Simulation summary

Measurements on unstrained SZn (16-layer polytype, P63mc) find a volume of 19.78 Å³/atom (diffraction). Within r2SCAN, SZn (P3m1) (+1% isotropic strain within the (11-20) plane) is found to have an average volume per atom of 19.8 Å³ per atom.
InMgZr2 (P4/mmm) was studied in LDA, where its enthalpy of formation equals -0.17 eV atom⁻¹.
Within r2SCAN, NaO4Se (P-1) is found to have a θ_D from the mean sound velocity of 305.5 K.
Within PBEsol, Y2SiS (P4/mmm) is found to have a K_0 of 84 GPa.